Calculated properties

| Compound | Symmetry | Case | Functional | Remark | Highest zone-center phonon [cm-1] | measured |
|---|---|---|---|---|---|---|
| B$_2$AsSb | #115 | (001) biaxial strain, ε = -2.25% | GGA-PBEsol | without LO-TO splitting | 700 | - |
| C14 SrMg$_2$ | - | - | PET-OMAD-S (machine-learned potential) | without LO-TO splitting | 236 | - |
| Si | - | - | PET-OMAD-S (machine-learned potential) | without LO-TO splitting | 506 | highest zone-centre phonon 520 cm⁻¹ (diamond cubic, single crystal, micro-Raman) |
| hexagonal close-packed Mg | - | (10$\bar{1}$0) biaxial strain, ε = +4.5% | PBE+rVV10L | without LO-TO splitting | 214 | unstrained Mg (hcp, P63/mmc): highest zone-centre phonon 7.23 THz (290 K, Γ3+ mode, from force-constant fit to measured phonon data) |
| YAgSb2 | P4/nmm | - | PET-OMAD-S (machine-learned potential) | without LO-TO splitting | 166 | - |
| LiH | Fm-3m | at 5 GPa | GGA-PBEsol | without LO-TO splitting | 742 | LiH (Fm-3m) at ambient pressure: highest zone-centre phonon 592.4 cm⁻¹ |
| α-Ta2C | P-3m1 | -2.4% biaxial strain in the (0001) plane | PET-MAD-S 1.6 (machine-learned potential) | without LO-TO splitting | 630 | - |
| TaP | #109 | - | PET-OMAD-S (machine-learned potential) | without LO-TO splitting | 395 | highest zone-centre phonon 411 cm⁻¹ (single crystal, Raman at room temperature) |
| TaBe2 | Fd-3m | - | GGA-PBEsol | without LO-TO splitting | 648 | - |
| RuPtAgGa | #216 | constrained to the RuPtAgAl lattice | GGA-PBEsol | without LO-TO splitting | 217 | - |
| HfZr$_2$TiN$_4$ | #119 | - | SevenNet-l3i5 (machine-learned potential) | without LO-TO splitting | 532 | - |
| wurtzite ZnTe | - | - | PET-OMAD-S (machine-learned potential) | without LO-TO splitting | 185 | ZnTe (zinc blende, F-43m): highest zone-centre phonon 177 cm⁻¹ (single crystal, 300 K, off-resonance Raman) |
| TiCuAl$_2$ | #187 | - | GGA-PBEsol | without LO-TO splitting | 339 | - |
| Lu$_3$PbC | #221 | - | GGA-PBEsol | without LO-TO splitting | 453 | - |
| B2 YIr | Pm-3m | - | PET-OMAD-S (machine-learned potential) | without LO-TO splitting | 152 | - |
| ε-ZrH2 | I4/mmm | at 10 GPa | PET-OMAD-S (machine-learned potential) | without LO-TO splitting | 1346 | - |
| HfSiC2 | P-4m2 | - | GGA-PBEsol | without LO-TO splitting | 744 | - |
| white tin (Sn) | - | (001) biaxial strain, ε = +4.5% | GFN1-xTB (tight binding) | without LO-TO splitting | 173 | Sn (β-Sn, I41/amd): highest zone-centre phonon 126.6 cm⁻¹ (Γ5 mode, zero-pressure value of fit to pressure data, Raman spectroscopy) |
| L10 NiCu | - | - | r²SCAN | without LO-TO splitting | 287 | - |
| B2NAs | P-4m2 | - | GGA-PBEsol | without LO-TO splitting | 836 | - |
| AlScIn$_2$N$_4$ | #160 | - | PET-OMat-S+D3(BJ) (machine-learned potential) | without LO-TO splitting | 648 | - |
| Cd$_2$BeSe$_3$ | #119 | - | PET-OMAD-S (machine-learned potential) | without LO-TO splitting | 470 | - |
| NbZr2TiN4 | P4/mmm | - | r²SCAN | without LO-TO splitting | 548 | - |
| GaAs | - | shear strain of +0.75% between the [110] and [001] directions | GGA-PBEsol | without LO-TO splitting | 269 | unstrained GaAs (F-43m): highest zone-centre phonon 269 cm⁻¹ (far-infrared ellipsometry) |
| LaYO$_3$ | #156 | at p = 3 GPa | GGA-PBEsol | without LO-TO splitting | 502 | - |
| TaGeC$_2$ | #160 | - | r²SCAN | without LO-TO splitting | 635 | - |
| wurtzite GaN | P63mc | - | GGA-PBEsol | without LO-TO splitting | 677 | highest zone-centre phonon 692 cm⁻¹ (300 K, inelastic x-ray scattering) |
| hcp Ag | P63/mmc | - | SCC-DFTB (tight binding) | without LO-TO splitting | 108 | - |
| MoV$_2$ | #227 | - | GGA-PBEsol | without LO-TO splitting | 447 | - |
| B2 MgAg | Pm-3m | +3% biaxial strain in the (001) plane | GGA-PBEsol | doubtful: the k-mesh, or the interpolation on it, may be too coarse; without LO-TO splitting | 199 | - |
| 2H-SnS$_2$ | #164 | (0001) biaxial strain, ε = +1% | LDA | without LO-TO splitting | 329 | unstrained SnS2 (P-3m1): highest zone-centre phonon 339 cm⁻¹ (single crystal, room-temperature far-infrared reflectivity) |
| Mo3NbN4 | P4/mmm | - | GGA-PBEsol | without LO-TO splitting | 575 | - |